{"compound": "Ti4Mn3Ir", "space_group": "Pmmm", "method": "GGA-PBEsol", "volume [Å^3/atom]": 13.2}
{"compound": "HfFeGe", "space_group": "I4/mmm", "method": "SevenNet-0 (machine-learned potential)", "volume [Å^3/atom]": 15.6}
{"compound": "orthorhombic V2Pd3", "space_group": "Cmcm", "method": "r²SCAN", "volume [Å^3/atom]": 14.1}
{"compound": "Mo2As3", "space_group": "C2/m", "method": "GGA-PBEsol", "volume [Å^3/atom]": 16.9}
{"compound": "monoclinic PoHgSe2", "space_group": "C2/m", "method": "r2SCAN+D3(BJ)", "volume [Å^3/atom]": 28.6}
{"compound": "rhombohedral Zn3Al3Ga2", "space_group": "R-3m", "method": "LDA", "volume [Å^3/atom]": 15.3}
{"compound": "monoclinic In3Bi3SeS7", "space_group": "Cm", "method": "r²SCAN", "volume [Å^3/atom]": 27.3}
{"compound": "triclinic Y3PbGeSi2", "space_group": "P-1", "method": "GGA-PBEsol", "volume [Å^3/atom]": 22.2}
{"compound": "tetragonal Na4NpO5", "space_group": "I4/m", "method": "HISS", "volume [Å^3/atom]": 12.9, "expt.": "volume = 13.10 Å³/atom (298 K, diffraction)"}
{"compound": "orthorhombic CrCl2I", "space_group": "Cmcm", "method": "rVV10", "remark": "not the ground state", "volume [Å^3/atom]": 28.1}
{"compound": "orthorhombic IrPdCoNiSi2", "space_group": "Pmm2", "method": "HSE12", "volume [Å^3/atom]": 12.1}
{"compound": "Ti2Pd2GaBi", "space_group": "I-42d", "method": "r2SCAN+D3(BJ)", "volume [Å^3/atom]": 18.9}